Computed values

Compound; Symmetry; Case; measured; Method; Result
K4Pb3O8; R-3m; -; -; r2SCAN; net magnetic moment μ 0.0 μB/atom
Sr2ZnTeO6; C2/m; -; -; AFQMC on cohesion (with the RPA's size correction); "AFQMC cohesive energy 4.61 eV/atom; correlation fraction of the cohesive energy (E_coh^corr/E_coh) 44.1 %"
Sr2FeH6; Fm-3m; -; -; r2SCAN; bulk elastic modulus 55 GPa
Al2SeS2; I41md; -; -; r²SCAN+rVV10; formation energy -1.2 eV/atom
BaSrCu2O4; P4/mmm; (100) surface; -; r2SCAN; surface formation energy 0.9 J/m²
Ba2Nb5O9; P4/mmm; -; -; PBEsol+DMFT at 600 K, paramagnetic; "DMFT mass renormalization 1.17; linear specific-heat coefficient γ (DMFT, per f.u.) 9.4 mJ/(mol K²); DMFT instantaneous local magnetic moment 1.552 Bohr magnetons; DMFT persistent local moment 0.17 Bohr magnetons; band gap of the paramagnetic state from DMFT 0.0 eV"
Ba2Sr(PO4)2; R-3m; -; -; r2SCAN; net magnetic moment μ 0.0 μB/atom
Hg3Se2S; Cc; -; -; r²SCAN+rVV10; average volume per atom 28 A^3/atom
SnV3O8; P1; -; -; r²SCAN+U; "site magnetic moment (max.) 0.85 Bohr magnetons; spontaneous magnetization 0.28 T; energy gain of the FM state over the most stable alternative spin configuration 5 meV per magnetic atom"
Cd2TiO4; Fd-3m; -; -; r2SCAN; net magnetic moment μ 0.0 μB/atom
CoNi(02-21) slab; R-3m; -; -; r2SCAN; surface formation energy 2.5 J/m²
Ti3O(PO4)3; P21/m; -; -; r²SCAN+U; net magnetic moment μ 0.0 μB/atom
Na2Ni3(PO4)2(OH)2; C2/m; -; -; r²SCAN+DMFT at 600 K; DMFT magnetic-ion character of the band-edge states (lesser of the two edge values, 0 if there is no gap or a broad band defines it) 52 %
LaThN2; R-3m; -; -; derived from the RPA on the volume (on r²SCAN's orbitals); RPA partial density of Th 5.42 g/cm³
KLiTiF6; P312; -; -; G0W0 from r²SCAN, before the exciton; calculated G0W0 band gap without excitonic effects 9.97 eV
BaTiOF4; Pbcm; -; -; an optimally tuned hybrid (PBE-based); "tuned short-range Fock exchange fraction α 23.9 %; second central moment of the Wannier function used in the tuning procedure 1.23 Å²"
NiRh5Zn6; Immm; -; -; r2SCAN; formation energy -0.4 eV/atom
CoTeO4; P21/c; -; -; HSE06; "site magnetic moment (max.) 2.63 Bohr magnetons; spontaneous magnetization 0.00 T; energy gain of the FM state over the most stable alternative spin configuration -10 meV per magnetic atom"
Ti8O13; R-3; -; -; r2SCAN; calculated smallest direct band-gap energy E_g,dir 0.30 eV
NiGeO2(11-1) slab; P21; -; -; r²SCAN+U; surface formation energy 0.7 J/m²
β-GaO(OH); Pmn21; -; GaO(OH) (Pnma): formation enthalpy -705.1 kJ/mol, or -1.827 eV/atom (powder, from solubility measurements and heat-capacity entropy); r2SCAN; formation energy -1.7 eV/atom
cubic Rb2KGaF6; -; -; -; r2SCAN; bulk elastic modulus 43 GPa
Hf2MoSi2(310) slab; P4/mbm; -; -; r2SCAN; electron work function 4.3 eV
AlTiN2; P4/mmm; -; Ti0.5Al0.5N (alloy): Young's modulus 450 GPa (film, sputtered coating, approximate value, residual stress -1.5 GPa); r2SCAN; "elastic shear modulus 203 GPa; elastic modulus 490 GPa"
wurtzite lithium chloride; -; -; -; derived from the RPA on a second structure type (on r²SCAN's orbitals); magnitude of the RPA total-energy difference relative to the rocksalt (B1) phase 5 meV/atom
zinc diarsenide (ZnAs2); I41/amd; -; ZnAs2 (P21/c): bulk modulus 56 GPa; r²SCAN+rVV10; bulk elastic modulus 67 GPa
Fe4CoAl; P3m1; -; -; r2SCAN; "site magnetic moment (max.) 2.86 Bohr magnetons; spontaneous magnetization 1.97 T; absolute spin polarisation at the Fermi level 49 %; energy gain of the FM state over the most stable alternative spin configuration 85 meV per magnetic atom"
Zr3ZnN; Cmcm; -; -; r2SCAN; formation energy -1.0 eV/atom
LuMnSi; Pnma; -; volume 17.65 Å³/atom (diffraction); r2SCAN; average volume per atom 18 A^3/atom
Rb3Mn2F7; I4/mmm; -; -; G0W0 from HSE06; "smallest same-spin direct gap from G0W0 on top of HSE06 7.54 eV; spin splitting of the conduction band edge (HSE06+G0W0) 0.00 eV; E_g (G0W0/HSE06) 7.53 eV; valence band edge spin splitting (HSE06+G0W0) 0.00 eV"
LiPbF5; C2/c; -; -; r²SCANh; "calculated smallest direct band-gap energy E_g,dir 4.92 eV; ρ_calc 4.83 g/cm³; decomposition energy (negative if stable) 31 meV/atom"
BaDyCuTe3; Cmcm; -; -; HSE06; formation energy -1.5 eV/atom